Simulation summary

Q: What does DFT (r2SCAN) give for hexagonal PdYP (space group P63/mmc)?
A: The lowest zone-center optical phonon frequency (negative if imaginary) is 67.05 cm⁻¹.

Task: estimate the DFT (PBEsol) result for TaW4 (space group R-3m) (-1% biaxial strain in the (11-20) plane).
Answer: lowest zone-center optical phonon frequency (negative if imaginary) 166.2 cm⁻¹

Task: estimate the PET-OMAD-S+D3(BJ) (machine-learned potential) result for orthorhombic VLiMgO4 (space group Cmcm) (at a pressure of 5 GPa).
Answer: lowest zone-center optical phonon frequency (negative if imaginary) 101.7 cm⁻¹

Q: What does rigid-ion Morse (force field) give for rutile tin dioxide (space group P42/mnm) (+3% biaxial strain parallel to (100))?
A: The lowest zone-center optical phonon frequency (negative if imaginary) is 167.0 cm⁻¹.

Task: estimate the PET-OMat-S (machine-learned potential) result for rhombohedral CrB2 (chromium diboride) (space group R-3m).
Answer: lowest zone-center optical phonon frequency (negative if imaginary) 259.5 cm⁻¹

Q: What does DFT (PBEsol) give for tetragonal MoSrF6 (space group I4/m) (uniaxially strained by +2% along [110], zero transverse strain)?
A: The lowest zone-center optical phonon frequency (negative if imaginary) is 29.36 cm⁻¹.

Q: What does DFT (PBEsol) give for rhombohedral Li2CsSb (space group R-3m)?
A: The lowest zone-center optical phonon frequency (negative if imaginary) is 33.80 cm⁻¹.

Task: estimate the hybrid DFT (HSE06) result for AgCuCdSiSe4 (space group I-4) (+3.6% uniaxial strain along [110], other dimensions held).
Answer: lowest zone-center optical phonon frequency (negative if imaginary) 40.61 cm⁻¹

Q: What does PET-OMat-S (machine-learned potential) give for SrFe2Sb2 (space group P-3m1)?
A: The lowest zone-center optical phonon frequency (negative if imaginary) is 53.12 cm⁻¹.

Q: What does DFT (PBEsol) give for MgHgS2 (space group P-4m2) (-1% uniaxial strain along [100])?
A: The lowest zone-center optical phonon frequency (negative if imaginary) is 49.82 cm⁻¹.

Q: What does DFT (r2SCAN) give for tetragonal Bi2O2Se (bismuth oxyselenide) (space group I4/mmm) (at a pressure of 7.5 GPa)?
A: The lowest zone-center optical phonon frequency (negative if imaginary) is 74.48 cm⁻¹, the orientation-averaged phonon thermal conductivity at 300 K is 5.145 W/(m·K), the phonon thermal conductivity κph in the plane normal to c at 300 K is 6.146 W/(m·K), the lattice thermal conductivity parallel to c (300 K) is 3.141 W/(m·K) and the average κL at 300 K (isotopically pure) is 5.218 W/(m·K).
Experimentally, Bi2O2Se (I4/mmm) at ambient pressure has a thermal conductivity of 1 W/(m K) (polycrystal, 295 K, measured total). Experimentally, Bi2O2Se (I4/mmm) at ambient pressure has a thermal conductivity of 1.74 W/(m K) (single crystal, in the basal plane, 300 K, frequency-domain thermoreflectance) and a thermal conductivity of 0.92 W/(m K) (single crystal, along c, 300 K, frequency-domain thermoreflectance).

Q: What does DFT (r2SCAN) give for trigonal Al3TlP4 (space group P3m1)?
A: The lowest zone-center optical phonon frequency (negative if imaginary) is 48.52 cm⁻¹.